Task: estimate the DD-r2SCANH+SOC result for SnC2N2S2 [P-1].
Answer: theoretical Eg 3.80 eV
In the lab, it shows an optical gap of 3.37 eV (powder, diffuse reflectance).

Task: estimate the DFT (PBEsol) result for CuHg2ScTe4 [Cm] (remark: without LO-TO splitting).
Answer: ω_max(Γ) 251 cm-1

Q: What does hybrid DFT (HSE06) give for Au5Ni [P4/mmm]?
A: The theoretical Eg is 0.00 eV.

Task: estimate the DFT (PBEsol) result for Ca4GeS5 [I4].
Answer: Debye temperature from elastic constants 424.1 K